Calculated properties

Formula, Space group, System, Method, Remark, ω_max(Γ) [cm⁻¹], experiment
Al2NP, P3m1, external pressure of 10 GPa, PET-OMAD-S+D3(BJ) (machine-learned potential), without LO-TO splitting, 775, -
wurtzite AlAs, -, -, PBE, without LO-TO splitting, 349, "AlAs (zinc blende, F-43m): highest zone-centre phonon = 363 cm⁻¹ (Raman)"
Heusler AgAuZn2, -, "(001) biaxial strain, ε = +2.4%", PBEsol, without LO-TO splitting, 156, -
AsHZn2, P4/mmm, -, PBE, without LO-TO splitting, 559, -